Computed values

Task: estimate the r2SCAN result for orthorhombic Cr2Pd2Ag3Au (Fmmm).
Answer: density of states within about 0.4 eV of the Fermi level 0.494 states/eV per atom, spin polarisation near the Fermi level 63.80 %, shear modulus (Hill average) 46.11 GPa, Young's modulus (Hill average) 123.2 GPa, largest spin moment on one atom 3.953 μB and energy of mixing from CrPdAu2 and CrPdAg2 in the P4/mmm structure -12.20 meV/atom

Task: estimate the PBEsol result for CoPd2Ni (R3m).
Answer: magnetic moment 0.77 μB/atom

Q: What does r2SCAN give for a neutral P_i center in rhombohedral Y8P3Se4S (R-3m) (32-atom host supercell)?
A: The density of states within about 0.4 eV of the Fermi level is 0.259 states/eV per atom.

Q: What does r2SCAN give for a Cu_Zn center in monoclinic Rb4CdZnSn2 (C2/m) (substituted fraction x = 1/4)?
A: The calculated widest gap near the Fermi level is 0.228 eV and the calculated gap between filled and empty levels is 0.000 eV.

Q: What does WC give for cubic Au (gold) (Fm-3m)?
A: The volume is 17.4 Å³/atom.
Experiment gives it a volume of 16.96 Å³/atom (diffraction).

Q: What does PET-OMAD-S (machine-learned potential) give for a Bi_Tl center in monoclinic TlTe (thallium monotelluride) (C2/c) (substituted fraction x = 1/16)?
A: The substitution energy is 0.23 eV.

Q: What does rSCAN give for a neutral V_O center (site 1 of 2) in cubic SiO2 (silica) (Im-3m) (Si-rich limit, 24-atom supercell)?
A: The formation energy is 1.86 eV.

Task: estimate the r2SCAN result for trigonal In4Ga3BSb8 (P3m1).
Answer: volume 30.5 Å³/atom

Q: What does PBEsol give for the (10-11) surface of V4Cr (R-3m) (3.4 Å film)?
A: The surface energy is 3.05 J/m2.

Q: What does HSE06 give for the (100) surface plane of orthorhombic CsAlCl4 (cesium tetrachloroaluminate) (Pnma) (11.6 Å thick film)?
A: The calculated band gap is 6.71 eV.

Task: estimate the AM05 result for the (010) surface of MgInBr3 (Pnma) (5.9 Å film).
Answer: ionization potential 6.02 eV

Q: What does MGGAC give for hexagonal Ca3SeC3 (P-6m2)?
A: The onset of strong absorption (10 per μm) is 2.517 eV, the reflectance at 589 nm is 19.46 %, the refractive index at 589 nm is 2.579, the extinction coefficient at 589 nm is 0.000, the refractive index at 193 nm is 2.331 and the extinction coefficient at 193 nm is 1.113.

Q: What does HISS give for the (110) surface plane of cubic MgIr2In (Fm-3m) (6.7 Å thick film)?
A: The work function is 4.61 eV.

Task: estimate the r²SCAN+SOC result for a neutral V_Mg center in tetragonal MgRh2In (P4/mmm) (32-atom host supercell).
Answer: density of states within about 0.4 eV of the Fermi level 0.443 states/eV per atom

Task: estimate the HSE06 result for wolframite-type magnesium molybdate.
Answer: volume 10.9 Å³/atom
As measured, MgMoO4 (C2/m) has a volume of 13.23 Å³/atom (293 K, diffraction).

Task: estimate the HSE06 result for monoclinic Cs4RhO4 (C2/m).
Answer: formation energy -1.09 eV/atom

Task: estimate the HISS result for the (101) surface plane of tetragonal NbSiSb (P4/nmm) (6.6 Å thick film).
Answer: work function 4.83 eV

Q: What does PBEsol give for the (11-20) surface plane of rhombohedral CoNi2Cu (R-3m) (6.2 Å thick film)?
A: The work function is 4.59 eV.

Q: What does HSE06 give for rhombohedral MnFe2Ni2 (R-3m)?
A: The calculated band gap is 0.00 eV.

Q: What does PBEsol give for a Bi_Se center (site 2 of 2) in monoclinic Cu2CdSnSSe3 (Cm) (substituted fraction x = 1/12)?
A: The substitution energy is 1.74 eV.

Q: What does r²SCAN-L give for a neutral V_Ta center (site 1 of 4) in monoclinic Ta4MoSe10 (Cm) (45-atom supercell, referenced to the pure elements) (remark: doubtful: it includes the strain energy of another functional's geometry)?
A: The formation energy is 4.06 eV.

Task: estimate the r2SCAN result for a C_N center (site 1 of 5) in monoclinic Hf3TiN4 (C2/m) (substituted fraction x = 1/24).
Answer: lattice constant a 10.01 Å, lattice constant b 4.477 Å, lattice constant c 8.944 Å, mean distance from the doped site to its 6 nearest neighbours 2.201 Å and change in volume per atom 0.327 %

Q: What does r²SCAN+rVV10 give for an ultrathin sheet of monoclinic FeCoTe4 (P2/m) (2 layers thick)?
A: The mean distance to the nearest neighbour is 2.546 Å, the height between the outermost atoms is 8.634 Å and the mean spacing of the layers is 5.758 Å.

Q: What does r2SCAN give for a neutral Ge interstitial in YAlGe2O7 (C2) (33-atom cell, from the pure elements)?
A: The formation energy is 4.35 eV.

Q: What does WC give for C54 titanium digermanide (Fddd) (remark: doubtful: it includes the strain energy of another functional's geometry)?
A: The formation energy is -0.50 eV/atom.

Task: estimate the r2SCAN result for a neutral V_Si center (site 2 of 4) in orthorhombic ZrMoSi4C6 (Pmm2) (48-atom host supercell).
Answer: density of states within about 0.4 eV of the Fermi level 0.234 states/eV per atom

Task: estimate the r2SCAN result for a neutral V_La center (site 2 of 2) in monoclinic Mg2La3In4 (C2/m) (36-atom host supercell).
Answer: density of states within about 0.4 eV of the Fermi level 0.623 states/eV per atom

Q: What does r2SCAN give for a neutral V_Ca center in tetragonal CaB2H8 (P4_2/m) (44-atom host supercell)?
A: The net spin moment of the cell is 2 μB and the largest spin moment on one atom is 0.200 μB.

Q: What does PBEsol give for a neutral Ru_Pt center in tetragonal RuPt4Cu2Al (P4/mmm) (32-atom supercell, referenced to the pure elements)?
A: The formation energy is 0.47 eV.

Task: estimate the r2SCAN result for the (001) surface plane of orthorhombic Ti5Co6Zn (Immm) (18.6 Å thick film) (remark: doubtful).
Answer: calculated band gap 0.00 eV

Task: estimate the PBEsol result for a Fe_Co center (site 3 of 4) in hexagonal Co7Pd3 (P-6m2) (4.76% Fe doping).
Answer: density of states within about 0.4 eV of the Fermi level 1.003 states/eV per atom, spin polarisation near the Fermi level -61.04 %, net spin moment of the cell 39.71 μB and largest spin moment on one atom 2.927 μB

Q: What does PBEsol give for a (110) film of ZrTiCoPd (about 8 Å thick (on the ordered crystal's own axes), with Ni for the outermost Co)?
A: The work function is 3.89 eV.